DFT results

We ran MACE-MPA-0 (machine-learned potential) on beta-RuP4 (space group P-1) and found that its volume per atom is 15.6 Å^3/atom. Experimentally, it has a volume of 15.44 Å³/atom (diffraction).